Computed values

Q: What does GGA-PBEsol give for S at the N position (S_N) in In2NAs (P3m1) (sublattice concentration 1/9)?
A: The unit-cell parameter a is 3.939 angstrom, the unit cell dimension c is 6.533 angstrom, the average distance from the dopant site to its 4 nearest neighbors is 2.676 angstrom and the relative change in volume per atom is 3.382 %.

Task: estimate the GGA-PBEsol result for a neutral missing Se atom (V_Se) in Pb2SeTe (R-3m) (28-atom supercell).
Answer: average nearest-neighbor outward relaxation at the defect site -0.064 angstrom and maximum atomic displacement in the host lattice 0.083 angstrom

Q: What does rev-vdW-DF2 give for a freestanding sheet of alpha-GeS (2 monolayers)?
A: The valence band maximum below the vacuum level is 5.1 eV.
As measured, GeS (orthorhombic (GeS-type, Pnma)) has an ionisation energy of 5.7 eV (photoemission).

Task: estimate the r²SCAN result for a neutral Hf self-interstitial (Hf_i) in CuFeHf2O6 (R3) (40-atom simulation cell, with respect to the elemental phases) (remark: doubtful: it includes the strain energy of another functional's geometry).
Answer: E_form -4.1 eV

Q: What does GGA-PBEsol give for the RuNiAl2 (110) surface (P4/mmm) (6.3 Å thick film)?
A: The density of electronic states g(E) within roughly 0.2 eV on either side of the Fermi level is 0.502 states/eV per atom.

Task: estimate the GGA-PBE result for the Ga3PAs2 (11-20) surface (P3m1) (7.9 Å thick film).
Answer: electron affinity χ 3.9 eV

Q: What does GGA-PBE give for the gamma-MoC (11-20) surface (P-6m2) (8.7 Å thick film)?
A: The work function is 4.3 eV.
In the lab, MoC (phase not stated) shows a work function of 3.8 eV.

Task: estimate the LDA result for a neutral missing Ni atom (V_Ni) (site 2 of 2) in CoNiSi4 (Imma) (24-atom simulation cell, with respect to the elemental phases) (remark: doubtful: it includes the strain energy of another functional's geometry).
Answer: E_form 2.9 eV

Task: estimate the MACE-MPA-0 (machine-learned potential) result for VFeCo2N (Pmmm).
Answer: energy relative to the composition-weighted average of VFe3N and VCo3N in their P4/mmm forms -33.78 meV per atom

Task: estimate the HSEsol result for InSc2BN4 (Cm).
Answer: calculated energy gap 1.9 eV

Task: estimate the r²SCAN result for a neutral Ta interstitial in BaTa3O6 (Cm) (30-atom cell).
Answer: density of electronic states g(E) within roughly 0.4 eV on either side of the Fermi level 0.271 states/eV per atom

Task: estimate the MACE-MPA-0+D3(BJ) (machine-learned potential) result for neutral antisite Li on the Nb sublattice (Li_Nb) in LiGeNbO5 (Pnma) (32-atom simulation cell, with respect to the elemental phases).
Answer: E_form 10.9 eV